Y₂BiO₂ (I4/mmm), substitutional S impurity at the O site (S_O), 1 of 10 replaced by r²SCAN+D3(BJ)-ATM -> substitution energy 4.9 eV
FePd₂Au (P4/mmm) by DFT (PBEsol) (remark: without LO-TO splitting) -> highest zone-center phonon 258 cm⁻¹
Co4PtAl5 (P4/mmm), (110) surface, 7.9 Å film by DFT (PBEsol) -> magnetic moment 0.1 μB per atom
chalcopyrite CuBS₂, substitutional Al impurity at the B site (Al_B), 1 of 10 replaced by r²SCAN0 -> computed widest gap near the Fermi level 3.729 eV, computed gap between filled and empty levels 3.729 eV; vs measured: CuBS2 (I-42d): optical gap 3.61 eV (at an unstated temperature, by diffuse reflectance, on a powder)
K₃YB₂O₆ (Pnnm) by WC -> computed widest gap near the Fermi level 3.242 eV, computed gap between filled and empty levels 3.242 eV
CsZnInCl₆ (P312) by PET-OMat-S (machine-learned potential) -> bulk modulus 16 GPa
RhNi3 (Pm-3m), (111) surface, 6.2 Å film by r2SCAN meta-GGA (remark: doubtful) -> magnetic moment 0.9 μB per atom
(100) AcHO₂ surface (P2₁), 4.2 Å slab by HSE06 hybrid DFT -> computed band gap 4.2 eV
hexagonal perovskite Ba₅Ta₄O₁₅, substitutional S impurity at the O site (S_O) (site 1 of 3), 1 of 15 replaced by DFT (PBEsol) -> computed widest gap near the Fermi level 2.068 eV, computed gap between filled and empty levels 2.068 eV; vs measured: Ba5Ta4O15 (P-3m1): optical gap 4.06 eV (undoped)
Y₂Pd₃RhGe₄ (C222), substitutional Co impurity at the Pd site (Co_Pd) (4-fold site), 1 of 9 replaced by r2SCAN meta-GGA -> density of states within about 0.4 eV of the Fermi level 0.472 states/eV per atom
HfZr4MoN6 (Pm), neutral Mo-on-Zr antisite (site 2 of 4), 24-atom cell, from the pure elements by MACE-MPA-0 (machine-learned potential) -> formation energy 3.3 eV
Ca₂RuNiGe₂ (P4̄m2), substitutional Co impurity at the Ru site (Co_Ru), 1 of 4 replaced by vdW-DF2 -> density of states within about 0.4 eV of the Fermi level 0.676 states/eV per atom, spin polarisation near the Fermi level 0.84 %, net spin moment of the cell 1.539 μB, largest spin moment on one atom 1.018 μB
(100) CaZrV₂O₈ surface (I4̄m2), 10.5 Å slab by r2SCAN meta-GGA -> computed smallest direct gap 2.958 eV
Sr₂SnI₆ (C2/m), sheet, 2 monolayers by r²SCAN+D3(BJ) -> ionization energy 6.3 eV
(112̄0) Hg₄ZnSe₂Te₃ surface (R3m), 4.4 Å slab by HSE06 hybrid DFT -> electron affinity 3.6 eV
(112̄0) SrAu₂Ga₂Sn surface (P3̄m1), 4.5 Å slab by HSE12s -> work function 3.9 eV
Y₂RhPd (P4/mmm), substitutional Pt impurity at the Pd site (Pt_Pd), 1 of 8 replaced by HISS -> density of states within about 0.4 eV of the Fermi level 0.436 states/eV per atom
Ga₇PAs₄Sb₂ (Imm2), substitutional Ge impurity at the As site (Ge_As) (site 4 of 4), 1 of 8 replaced by r2SCAN meta-GGA -> lattice constant a 4.082 Å, lattice constant b 4.078 Å, lattice constant c 40.47 Å, mean distance from the doped site to its 4 nearest neighbours 2.430 Å, change in volume per atom 0.143 %
(100) CsCdAs surface (P4/nmm), 13.8 Å slab by DFT-LDA -> electron affinity 2.9 eV
Sc₄AgCu (P4/mmm) by DFT (PBEsol) -> elastic constant C13 62.73 GPa, elastic constant C33 94.83 GPa, elastic constant C44 47.39 GPa, largest spin moment on one atom 0.277 μB, Poisson's ratio (Hill average) 0.309, longitudinal speed of sound in a polycrystal 4.907 km/s
PdNi4, (110) film, about 9 Å thick ({100} on the underlying cubic axes) by DFT-LDA -> work function 5.1 eV
Pd2In3 (P-3m1), Sn substituting for Pd, 25% Sn by DFT-LDA -> density of states within about 0.4 eV of the Fermi level 0.415 states/eV per atom
(101̄0) Sc₆IrSb₂ surface (P6̄2m), 6.6 Å slab by HSE12 -> density of states within about 0.2 eV of the Fermi level 0.623 states/eV per atom
PdNiCu2 (R-3m), (11-20) surface, 5.2 Å film by r2SCAN meta-GGA -> magnetic moment 0.1 μB per atom